{"formula": "CuNaSe2", "sg": "Pnnm", "xc": "strained cells' levels (r2SCAN, without spin-orbit coupling)", "conduction-band deformation potential [eV]": 0.7}
{"formula": "CuAlGeSe4", "sg": "I-4", "xc": "r2SCAN", "largest eigenvalue of κ_lat (r2SCAN, phonon BTE, T = 300 K) [W/(m K)]": 7.49}
{"formula": "SrH2Cl4", "sg": "Fdd2", "xc": "r2SCAN", "enthalpy of formation [eV/atom]": -1.51}
{"formula": "CsSb2S4", "sg": "P-1", "xc": "r2SCAN+rVV10", "K_0 [GPa]": 22}
{"formula": "(110)-oriented Al2BeSiN4 surface", "sg": "I-42m", "xc": "r2SCAN+rVV10", "surface formation energy [J m⁻²]": 2.77}
{"formula": "PbSb2O6-type CaSb2O6", "sg": "P-31m", "experiment": "band gap 5.0 eV (powder, optical)", "xc": "evGW0", "computed band gap [eV]": 6.08}
{"formula": "beta-NaFeO2-type GaLiS2", "xc": "r2SCAN with independent particles and HSE06's gap, at long wavelengths", "Δn(ω→0) in the IPA": 0.016, "index of refraction n(λ → ∞) at the independent-particle level": 2.15}
{"formula": "(211)-oriented MoYB4 surface", "sg": "Pbam", "xc": "r2SCAN", "electron work function [eV]": 4.01}
{"formula": "FeTaB3", "sg": "Cmcm", "xc": "r2SCAN", "K_0 [GPa]": 269}
{"formula": "Cd2Ca", "sg": "Imma", "xc": "r2SCAN", "atomic volume [Å^3/atom]": 26.1}
{"formula": "CdHgTe2", "sg": "P-4m2", "xc": "r2SCAN+rVV10", "atomic volume [Å^3/atom]": 34.7}
{"formula": "VCdCuO4", "sg": "Cmcm", "xc": "r2SCAN+U+rVV10", "net spin moment [Bohr magnetons per atom]": 0.00}
{"formula": "(10-11)-oriented AlMoSi surface", "sg": "P3_212", "xc": "r2SCAN", "surface formation energy [J m⁻²]": 2.24}
{"formula": "SnCdCu2Te2S2", "sg": "C2", "xc": "r2SCAN+rVV10", "shear modulus μ [GPa]": 22, "Young's modulus (Y) [GPa]": 60}
{"formula": "Cu2ZnGeTe2S2", "sg": "P1", "xc": "r2SCAN+rVV10", "mass density [g cm⁻³]": 5.46, "energy above the convex hull of competing phases [meV per atom]": 54, "atomization energy per atom [eV/atom]": 3.48}
{"formula": "AlVO3", "sg": "R-3", "xc": "a learned potential, harmonic, on a structure that the potential relaxed and DFT didn't", "minimum optical mode frequency at Γ from a machine-learning force field (MLFF, imaginary modes negative) [cm^-1]": 258, "ω_max(Γ) (MLIP, no LO-TO splitting) [cm^-1]": 751, "MLIP-predicted frequency of the softest cell-doubling mode (negative for an unstable mode) [cm^-1]": 169, "frequency of the most unstable phonon mode with a machine-learned interatomic potential (negative, or 0 if all modes are stable) [cm^-1]": 0, "phonon ω_max (MLIP) [cm^-1]": 780, "mean phonon frequency ⟨ω⟩ (MLIP) [cm^-1]": 437}
{"formula": "Nb2Fe3Co", "sg": "P63/mmc", "xc": "r2SCAN", "net spin moment [Bohr magnetons per atom]": 1.48}
{"formula": "Ca3CdO4", "sg": "Cmmm", "xc": "r2SCAN", "net spin moment [Bohr magnetons per atom]": 0.00}
{"formula": "Ni2B", "sg": "I4/mcm", "xc": "r2SCAN with the coupling to phonons", "linear specific heat coefficient γ_el (r2SCAN, incl. any SOC correction) [mJ/(mol K²)]": 4.86}
{"formula": "(001)-oriented ThK4O4 surface", "sg": "C2/m", "xc": "r2SCAN", "surface formation energy [J m⁻²]": 0.17}
{"formula": "Ti3TeS5", "sg": "P3m1", "xc": "r2SCAN+rVV10", "enthalpy of formation [eV/atom]": -1.40}
{"formula": "ZnBa3O4", "sg": "R-3c", "xc": "r2SCAN+rVV10", "K_0 [GPa]": 82}
{"formula": "In3Se2", "sg": "R-3m", "xc": "r2SCAN+rVV10, from the Fermi surface", "direction-averaged plasma frequency [eV]": 3.77}
{"formula": "Bi2O2Se", "sg": "I4/mmm", "xc": "HSE06 with spin-orbit coupling", "signed inversion gap at the HSE06 level (positive if normal, negative if inverted) [eV]": 1.62, "energy gap E_g from HSE06 with spin-orbit interaction [eV]": 0.85, "topological gap (HSE06) [eV]": 0.00}